Crystal	Symmetry	System	observed	Method	Remark	Result
Ta2W (0001) surface	P-3m1, no. 164	8.5 Å thick film	-	PET-OMat-S (machine-learned potential)	-	surface energy γ 2.71 J/m²
W2NiP3 (100) surface	C2/m, no. 12	6.1 Å thick film	-	r2SCAN+SOC	-	N(E) within ~0.2 eV of EF 0.711 states/eV per atom
SrCuF4	I4/mcm	neutral Sr vacancy, 24-atom cell, from the pure elements	-	r²SCAN	-	formation energy E_f 12.01 eV
Nb2SiSSe	P3m1, no. 156	-	-	HSEsol	-	N(E) within ~0.4 eV of EF 0.297 states/eV per atom
GeSi5	R3, no. 146	neutral germanium vacancy (V_Ge) (site 2 of 2), 48-atom supercell, Si-rich conditions	-	r²SCAN	doubtful: it includes the strain energy of another functional's geometry	formation energy E_f 4.09 eV
ordered TiSbTe0.25Se0.75	C2, no. 5	-	-	PET-MAD-S 1.6 (machine-learned potential)	-	average volume per atom 21.9 Å³/atom
W2Pt3Pd	Pmm2	(110) surface, 4.5 Å film	-	HSE06	-	N(E) within ~0.2 eV of EF 0.593 states/eV per atom
BiSeBr (bismuth selenobromide)	P63mc, no. 186	free-standing 2D crystal, layer count 1	BiSeBr (Pnma): smallest direct gap = 1.54 eV (film, room-temperature photoluminescence peak)	HSE12	-	calculated minimum direct band gap 2.841 eV
In2GeS	I-42d	(110) surface, 4.2 Å film	-	HSE06	-	mean nearest-neighbour distance 2.564 Å; height difference between the highest and lowest nuclei in the film 3.432 Å; separation of the closest pair of atoms 2.490 Å
ordered Ge0.5Si0.5O2	P21/c, no. 14	-	-	r²SCAN	-	mean bond length at the Si site for 6-fold coordination 1.793 Å
Sc6Sb5Te (010) surface	C2/m, no. 12	6.2 Å thick film	-	r²SCAN	-	calculated energy gap 0.00 eV
ordered Ge0.125Si0.875	P-4m2, no. 115	-	-	PBEsol0	-	calculated widest band gap in the vicinity of the Fermi level 1.690 eV; calculated highest occupied to lowest unoccupied eigenvalue gap 1.690 eV
NiAl6	R-3, no. 148	neutral aluminum vacancy (V_Al), 63 atoms/cell	-	LDA	-	N(E) within ~0.4 eV of EF 0.380 states/eV per atom
Ta2W2VC5	I4/mmm	(110) surface, 4.4 Å film	-	r²SCAN	-	mean nearest-neighbour distance 2.098 Å; height difference between the highest and lowest nuclei in the film 2.277 Å; separation of the closest pair of atoms 2.067 Å
ZnInGaSe3Te	P1	neutral Ga-on-Te antisite, 35-atom cell	-	r²SCAN	-	mean radial shift ⟨Δr⟩ of the defect's first neighbours (negative if inward) 0.007 Å; largest displacement of a host atom 0.186 Å
ZrNi2Si2	I4/mmm	-	-	r2SCAN+rVV10	-	N(E) within ~0.4 eV of EF 0.581 states/eV per atom